Simulation summary

According to DD-r²SCANH, Pt substituting for Mg in MgCu2SiS4 in Pmn21 (1 in 4) has a theoretical largest Eg near the Fermi energy of 1.934 eV and a theoretical electronic gap between occupied and empty levels of 0.771 eV. As measured, undoped MgCu2SiS4 (Pmn21) has an optical gap of 3.2 eV (at an unstated temperature, by diffuse reflectance). At the HSE06 level, neutral interstitial Cd (Cdᵢ) in CdCl₆CsSc in P312, no. 149 (27-atom cell) shows a theoretical largest Eg near the Fermi energy of 2.609 eV and a theoretical electronic gap between occupied and empty levels of 2.433 eV. According to r²SCAN+rVV10, a Sn dopant on a Bi site (Sn_Bi) in Bi₂CuY₆ in P31m, no. 157 (1 in 6) has a DOS near EF (about ±0.4 eV) of 0.680 states/eV per atom, a spin polarization near EF of 11.23 %, a total spin moment per cell of 15.28 μ_B and a maximum local spin moment of 0.539 μ_B. According to r2SCAN, a neutral vacant N site (Va_N) in CHf₆N₂ in P3̄1m, no. 162 (27-atom cell) has a mean outward relaxation of the nearest neighbours around the defect of 0.057 Å and a maximum change in position of a host atom of 0.058 Å. At the HSE06+D3 level, a sheet of Bi₂MgTe₄ in R3̄m, no. 166 (1 layer) shows a nearest-neighbor distance averaged over all atoms of 2.999 Å, a separation of the outermost nuclei along the surface normal of 10.82 Å and a lattice constant a of 4.324 Å. At the HSE06 level, the (100) surface plane of Hf₂Mg₃N₆Ti in C2/m, no. 12 (19.8 Å film) shows a nearest-neighbor distance averaged over all atoms of 2.128 Å, a slab thickness d between the centres of the outermost atoms of 17.67 Å and a shortest interatomic contact of 2.006 Å. According to r²SCAN+SOC, a neutral Pt vacancy in CaLaPt4 in F-43m (24-atom cell) has a DOS near EF (about ±0.4 eV) of 0.570 states/eV per atom. At the HSEsol level, the (100) surface plane of Ni₆SeSnTe in I4mm, no. 107 (5.6 Å film) (remark: doubtful: the cells may differ in a second way, such as a distortion that only some of them made, so their differences needn't come from the stated change) shows an electron work function of 4.83 eV. According to PBEsol, Ba₂CaGe₃La₃Sn₃ in C2, no. 5 has a ΔEf of -0.69 eV/atom. At the r2SCAN level, Au₆CuPd in P4/mmm, no. 123 shows a DOS near EF (about ±0.4 eV) of 0.297 states/eV per atom. At the r2SCAN level, a neutral vacant Ti site (Va_Ti) in GeHfTi in P31m, no. 157 (27-atom cell) shows a mean outward relaxation of the nearest neighbours around the defect of -0.118 Å and a maximum change in position of a host atom of 0.265 Å. According to r²SCAN+D3(BJ), Pt5PdTe12 in C2/m has a ΔEf of -0.41 eV/atom. At the r2SCAN level, the (100) surface of LaZrSi in P4/nmm (4.3 Å film) shows a specific surface energy of 1.20 J/m². According to HSE06+D3(BJ), Mo₅S₃Se₇ in Cm, no. 8 has a theoretical Eg of 1.39 eV. At the HSE03 level, the (110) surface plane of Ag₂InY₃ in P4/mmm, no. 123 (7.6 Å film) shows a DOS near EF (about ±0.2 eV) of 0.934 states/eV per atom. According to MACE-MPA-0 (machine-learned potential), NiSc₃Zn₂ in P4/mmm, no. 123 has a cell volume per atom of 17.7 Å³ per atom. At the HSE06 level, a vanadium dopant on a Sc site in 2H-CuO₂Sc in P6₃/mmc, no. 194 (1 in 8) (remark: doubtful) shows a theoretical largest Eg near the Fermi energy of 2.835 eV. When undoped CuO2Sc (phase not stated) is measured, the band gap is 3.5 eV. According to PBEsol, the (010) surface plane of NbPRu in Pnma, no. 62 (7.4 Å film) has an electron work function of 4.54 eV. At the PBEsol level, a neutral N interstitial (Nᵢ) in GaMg₁₄Mn in P6̄m2, no. 187 (48-atom cell, from the pure elements) shows a formation energy E_f of -1.44 eV. According to rVV10, the (110) surface plane of TiV₃ in Cmcm, no. 63 (9.9 Å film) has an electron work function of 3.74 eV. At the PBEsol level, CoS₂Ti₆ in P6̄2m, no. 189 shows a stiffness matrix element C33 of 261.5 GPa, a stiffness matrix element C44 of 98.52 GPa, a Hill-averaged Poisson ratio of 0.266, a longitudinal acoustic velocity (polycrystalline average) of 7.233 km s⁻¹, a transverse sound velocity vt of the polycrystalline aggregate of 4.084 km s⁻¹ and a θD^el of 561.5 K. According to HSE06+D3, a sheet of HfW₂O₈ (hafnium tungstate) in P3̄m1, no. 164 (3 layers) has an electron affinity χ of 4.94 eV. According to SevenNet-0 (machine-learned potential), the (10-10) surface of Hf3PtAl3Ge2 in P-62m (17.6 Å film) has a specific surface energy of 1.38 J/m². According to PBEsol, SrInSn4 in Immm has a cell volume per atom of 28.2 Å³ per atom. At the HSE06 level, a neutral vacant Zn site (Va_Zn) (site 4 of 5) in S₄Se₃TeZn₈ in Pmm2, no. 25 (32-atom cell, from the pure elements) (remark: doubtful: it includes the strain energy of another functional's geometry) shows a formation energy E_f of 4.33 eV. At the HSE06+SOC level, a W dopant on an Al site (W_Al) in zinc-blende aluminium antimonide (1 in 27) shows a total spin moment per cell of 1.053 μ_B, a maximum local spin moment of 0.784 μ_B and a maximum on-site orbital magnetic moment (absolute value) of 0.091 μ_B. According to HSE06, Au₄In₃Pd₂ in C2/c, no. 15 (remark: doubtful: it includes the strain energy of another functional's geometry) has a ΔEf of -0.36 eV/atom. According to HSEsol, I substituting for Br in a sheet of YFBr2 (1 in 18) has a theoretical largest Eg near the Fermi energy of 4.480 eV and a theoretical electronic gap between occupied and empty levels of 4.480 eV. According to PBEsol, a neutral vacant La site (Va_La) in LaInO₃ (lanthanum indium oxide) in P2₁/m, no. 11 (30-atom cell, from the pure elements) has a formation energy E_f of 13.53 eV. At the HSE06 level, Br₅ClKNa₂Y in P1, no. 1 shows a mean Br–neighbor distance (4 nearest neighbors) of 3.041 Å. At the r2SCAN level, the (100) surface of Co2Pt4Ni3 in C2/m (12.2 Å film) shows a specific surface energy of 2.15 J/m². According to PBEsol+D3, a P dopant on a S site (P_S) in stannite Ag₂CdS₄Sn (1 in 16) has a theoretical electronic gap between occupied and empty levels of 0.000 eV.